Calculations on Ba$_2$HgTl$_3$ in P3m1 with r²SCAN yield a mean atomic volume of 34 A^3/atom.
Calculations on Sc$_2$MgGeSi in Cmmm with PBE yield a mean atomic volume of 19 A^3/atom.
Calculations on FeNiPt in Imm2 with r²SCAN yield a mean atomic volume of 13 A^3/atom.
Calculations on Fe$_2$O(AsO$_4$) in Cc with PBEsol yield a mean atomic volume of 12 A^3/atom.
With r²SCAN, we obtain for Ba$_3$SrZn$_2$W$_2$O$_{12}$ in R3m a mean atomic volume of 13 A^3/atom.
Calculations on BaPb(CO$_3$)$_2$ in Pm with r²SCAN+rVV10 yield a mean atomic volume of 14 A^3/atom.
Calculations on diopside (CaMgSi2O6) in C2/c with HSE06 yield a mean atomic volume of 11 A^3/atom. In experiments on it, the volume is 10.93 Å³/atom (10 K, diffraction).
With HSE06, we obtain for KAuO$_2$ (potassium aurate) in Pmmm a mean atomic volume of 16 A^3/atom. Experiment gives it a volume of 15.75 Å³/atom (diffraction).